Within PBE+D2, Co2FeAl [Cmmm, orthorhombic] is found to have a magnetic moment of 1.24 μB/atom. Experiment gives Co2FeAl (Heusler, Fm-3m) a saturation moment per atom of 1.3 μB.
Within hybrid DFT (HSE06), MgCoAsCl [P3m1, trigonal] is found to have a magnetic moment of 0.44 μB/atom.
KCrAs2O7 [C2, monoclinic] ((001) plane strained biaxially by -4.5%) was studied in revTPSS, where its magnetic moment equals 0.27 μB/atom.
Within DFT (r2SCAN), Cr3Co3O8 [R-3m, rhombohedral] is found to have a magnetic moment of 0.21 μB/atom.
Within DFT (PBE), RhCo [P3m1, trigonal] ((0001) plane strained biaxially by -1.2%) is found to have a magnetic moment of 0.87 μB/atom.
Gd2CuO4 [I4/mmm, tetragonal] (uniaxial [001] strain of -1.5%) was studied in DFT (PBEsol), where its magnetic moment equals 2.00 μB/atom.
Within DFT (PBE), CdI2-type FeI2 is found to have a magnetic moment of 1.33 μB/atom.
AuVO2 [R-3m, rhombohedral] (opposite spins on successive (0001) layers) was studied in PBE+D3(BJ), where its magnetic moment equals 0.00 μB/atom.
Within DFT (PBE), CsTiICl2 [P4/mmm, tetragonal] (uniaxial [100] strain of -2.25%, laterally clamped) is found to have a magnetic moment of 0.40 μB/atom.
Within DFT (r2SCAN), CsCl-type CoSi [Pm-3m] (at 1.5 GPa) is found to have a magnetic moment of 0.45 μB/atom.
Within DFT (LDA), HfVS4 [P-6m2, hexagonal] ((0001) plane strained biaxially by +1.6%, remaining dimensions unchanged) is found to have a magnetic moment of 0.10 μB/atom.
MoSnO4 [Cmmm, orthorhombic] (+3.6% shear, axes [010] and [100]) was studied in DFT (r2SCAN), where its magnetic moment equals 0.00 μB/atom.
Within DFT (PBE), CdMnAsCl [R3m, rhombohedral] (remark: not the ground state) is found to have a magnetic moment of 1.15 μB/atom.
CrTaO4 [I41md, tetragonal] ((001) plane strained biaxially by +1%) was studied in DFT (PBEsol), where its magnetic moment equals 0.50 μB/atom.
MoNbN2 [P4/mmm, tetragonal] (same cell size and shape as ZrNbN2) was studied in DFT (PBEsol), where its magnetic moment equals 0.00 μB/atom.
Cs2LiMoF6 [Fm-3m, cubic] was studied in DFT (PBE), where its magnetic moment equals 0.30 μB/atom.
SrCoSO [Cmcm] was studied in DFT (PBE) (remark: not the ground state), where its magnetic moment equals 0.73 μB/atom.
BaFeSTe [Pmm2] was studied in DFT (PBE), where its magnetic moment equals 0.72 μB/atom.
FePdNiPt [P4/mmm, tetragonal] ((001) plane strained biaxially by -1.2%) was studied in DFT (PBEsol), where its magnetic moment equals 1.13 μB/atom.
BaYCr3O7 [Cmm2, orthorhombic] was studied in PBE+U, where its magnetic moment equals 0.75 μB/atom.
Ta4CoAl7 [Imm2, orthorhombic] was studied in DFT (LDA), where its magnetic moment equals 0.03 μB/atom.
Within DFT (LDA), Ni4N [Pm-3m] is found to have a magnetic moment of 0.21 μB/atom.
ZnCr2O4 [I41/amd, tetragonal] was studied in revPBE, where its magnetic moment equals 0.00 μB/atom.
Within DFT (PBE), YCo5 [P6/mmm] is found to have a magnetic moment of 1.17 μB/atom. Experiment gives it a saturation moment per atom of 1.37 μB (CaCu5 type, 1.4 K).
Th2FeS5 [C2/c, monoclinic] (opposite spins on successive (001) layers) was studied in rSCAN, where its magnetic moment equals 0.00 μB/atom.
Within DFT (PBE), NaLaFeTaO6 [F-43m, cubic] (under an applied pressure of 6 GPa) is found to have a magnetic moment of 0.10 μB/atom.
Within DFT (PBE), BaFeSi [P21/c, monoclinic] is found to have a magnetic moment of 0.57 μB/atom.
Li3Ni2NbO6 [C2/m] was studied in PBE+U, where its magnetic moment equals 0.00 μB/atom.
Within DFT (PBEsol), spinel CoCr2O4 ((001) plane strained biaxially by -2.4%, remaining dimensions unchanged) is found to have a magnetic moment of 1.25 μB/atom. In the lab, unstrained CoCr2O4 (spinel, Fd-3m) shows a saturation moment per atom of 0.0257 μB.
NiAgCu2 [R-3m, rhombohedral] was studied in DFT (PBE), where its magnetic moment equals 0.03 μB/atom.
Within DFT (LDA), LaCo2As2 [I4/mmm, tetragonal] ((001) plane strained biaxially by +1.5%) is found to have a magnetic moment of 0.30 μB/atom. In the lab, LaCo2As2 (I4/mmm) shows a net moment of 0.176 μB/atom (with 1.98 Co atoms per formula unit, at 10 K, from the magnetisation in a field, on a polycrystal).
Ba2FeNbO6 [P4/mmm, tetragonal] (+1.2% shear, axes [100] and [001]) was studied in DFT (PBE), where its magnetic moment equals 0.42 μB/atom.